Simulation summary

With DFT (r2SCAN), we obtain for sodium dititanate [No. 12] an average volume per atom of 13.5 Å³/atom.
Calculations on K2Ga2Al3F13 [No. 12] with r2SCAN+rVV10 yield an average volume per atom of 14.2 Å³/atom.
Calculations on PtGaGe [F-43m] with DFT (PBE) yield an average volume per atom of 18.4 Å³/atom.
With DFT (PBE), we obtain for Na2LiSb [F-43m] an average volume per atom of 23.4 Å³/atom.
With DFT (r2SCAN), we obtain for R-niobium(V) oxide an average volume per atom of 14.0 Å³/atom. Measurements on Nb2O5 (C2/m) find a volume of 14.64 Å³/atom (diffraction).
Calculations on TiBeB4 [No. 71] with DFT (r2SCAN) yield an average volume per atom of 8.1 Å³/atom.
Calculations on Lu6YOs3 [No. 123] with DFT (r2SCAN) yield an average volume per atom of 24.0 Å³/atom.
With vdW-DF3-opt2, we obtain for anatase (titania) an average volume per atom of 11.4 Å³/atom. Measurements on it find a volume of 11.37 Å³/atom (298 K, diffraction).